Calculated properties

Crystal; Symmetry; System; Functional; Calculated band gap [eV]; experimental value
AsGa₇Sb₆; R3m, #160; -; PW91; 0.00; -
AuIn₈Pd; C222, #21; -; PBE; 0.00; -
HfS₂Se₂Sn; -; atomically thin sheet; HSE06; 0.64; -
quartz-type beryllium difluoride; P3₁21, #152; -; GW (G₀W₀@PBE); 12.81; -
Al₃Sb₃Zr₁₀; P-62m, #189; -; PBE; 0.00; -
NOSb; P2₁/c, #14; -; PBE; 0.00; -
ZnPbPAs; R3m; -; PBE; 0.00; -
zinc-blende SnC; F-43m; at 8 GPa; revPBE+D3; 1.12; -
ordered In₀.₅Al₀.₅N; Pmn2₁, #31; pressurized to 3 GPa; HSE03; 1.92; In0.5Al0.5N (alloy, wurtzite, P63mc): optical gap 2.56 eV (film, sputtered on sapphire, degenerate n-type 10^20-10^21 cm-3, Burstein-Moss shifted)
CuAu-ordered GaP₀.₅As₀.₅; -; -; HSE06@PBE; 1.81; GaP0.5As0.5 (alloy, F-43m): band gap 2.0 eV (300 K)
AlInO₃; -; atomically thin sheet, using the GaAlO₃ cell parameters; HSEsol; 2.12; -
CoNi4Si10; I4/m; at 10 GPa; LDA; 0.00; -
Ba₂LaO₆Sb; R-3, #148; +2% (0001) biaxial strain; GW (G₀W₀@PBE); 5.25; -
GaPTa; P-62m, #189; -; LDA; 0.00; -
PbS₂Zn; P-6m2, #187; -; r2SCAN+rVV10+SOC; 0.76; -
ordered Si₀.₅Ge₀.₅; P3m1, #156; +1.6% (0001) biaxial strain; PBEsol0; 1.42; Si0.5Ge0.5 (alloy, amorphous): optical gap 1.45 eV (film, hydrogenated a-Si,Ge:H, about 50 at.% Ge, glow discharge, Tauc plot)